DFT results

| formula | space group | system | lab value | functional | remark | result |
|---|---|---|---|---|---|---|
| NbO₅Ta | Pmc2₁ | nitrogen replacing oxygen (site 1 of 5), 10% N | - | HSE06@PBE | doubtful | calculated widest gap near the Fermi level 1.457 eV |
| Au₂La | P6/mmm | (101̄1) slab, 8.1 Å film | - | DFT-r2SCAN | - | surface energy 0.79 J/m2 |
| GaS | - | two-dimensional crystal | - | DFT-PBE | - | electron affinity 3.93 eV |
| V3B4 | Immm | (100) surface, 4.4 Å film | - | DFT-PBEsol | - | mean distance to the nearest neighbour 1.928 Å; distance between the film's outermost nuclei 2.957 Å; shortest distance between two atoms 1.708 Å |
| A-type Eu₂O₃ | - | (0001) slab, 11.9 Å film | - | SevenNet-0 (machine-learned potential) | - | surface energy 0.52 J/m2 |
| HfSSe | - | arsenic replacing sulfur in a sheet, 1 in 12 | - | DFT-PBE | - | work function 5.91 eV |
| Al₆AsP₄Sb | Cm | - | - | PET-MAD-S 1.6+D3(BJ) (machine-learned potential) | - | volume 21.9 Å³/atom |
| Al₇BN₈ | P3m1 | - | - | DFT-PBE | - | formation energy -1.24 eV/atom |
| CdI2-type Se₂Sn | - | two-dimensional crystal, 1 layer | bulk Se2Sn (P-3m1): smallest direct gap 1.62 eV (optical measurement) | PBE0@PBE | - | calculated smallest direct gap 2.472 eV |
| TeZn | - | (110) slab, 8.7 Å film | ionisation energy 5.75 eV ((110) face) | DFT-PBE | - | ionization potential 5.23 eV |
| Hf₂Pd | Fm3̄m | neutral interstitial oxygen, 24-atom cell | - | DFT-r2SCAN | - | density of states within about 0.4 eV of the Fermi level 1.109 states/eV per atom |
| rock-salt MgSe | Fm-3m | (110) surface, 11.7 Å film | bulk MgSe (zincblende, F-43m): band gap 4.0 eV | DFT (LDA) | - | calculated smallest direct gap 1.037 eV |
| Se₄SnTi | C2/m | two-dimensional crystal, 1 layer | - | DFT (LDA) | doubtful: it includes the strain energy of another functional's geometry | formation energy -0.61 eV/atom |
| Rb8SeS3 | Pm-3m | - | - | DFT-PBE | - | calculated band gap 1.90 eV |
| ordered SnS₁.₅Se₀.₅ | P3m1 | bismuth replacing sulfur (site 2 of 6), 5.56% Bi | - | DFT (LDA) | doubtful: the moment doesn't fit the electron count, so bands are partly filled on this k-mesh | net spin moment of the cell 1.189 μB; largest spin moment on one atom 0.252 μB |
| KLaTi2O6 | Amm2 | Bi substituting for La, 1 in 4 | - | DFT-HSE06 | doubtful: the cells may differ in a second way, such as a distortion that only some of them made, so their differences needn't come from the stated change | calculated widest gap near the Fermi level 3.742 eV; calculated gap between filled and empty levels 3.742 eV |
| GaNaSe₂ | I4/mcm | - | - | DFT-r2SCAN | - | lattice constant a 7.600 Å; lattice constant c 6.386 Å |
| ordered Sn₀.₅Ge₀.₅Se | Pmc2₁ | two-dimensional crystal, 1 layer | - | rSCAN | doubtful | ionization potential 5.05 eV |
| ordered Sn₀.₂₅Si₀.₂₅Ge₀.₅ | P3m1 | aluminum replacing tin, 1 in 9 | - | DFT (LDA) | - | density of states within about 0.4 eV of the Fermi level 0.103 states/eV per atom |
| B₂FePd | Pmn2₁ | - | - | MACE-MPA-0 (machine-learned potential) | - | volume 9.2 Å³/atom |
| orthorhombic BaI₂ | Pnma | - | formation enthalpy -602 kJ/mol (298 K) | DFT-r2SCAN | doubtful: it includes the strain energy of another functional's geometry | formation energy -2.23 eV/atom |
| Cr5Te8 | P-3m1 | V substituting for Cr (site 2 of 3), 20% V | - | DFT-PBE | - | density of states within about 0.4 eV of the Fermi level 0.423 states/eV per atom; spin polarisation near the Fermi level 58.48 %; net spin moment of the cell 12.85 μB; largest spin moment on one atom 2.983 μB |
| rock-salt HfN | Fm3̄m | (001) slab, 6.7 Å film | - | DFT-PBEsol | - | density of states within about 0.2 eV of the Fermi level 0.315 states/eV per atom |
| Ni₄Pd | C2/m | - | - | DFT-r2SCAN | - | volume 11.5 Å³/atom |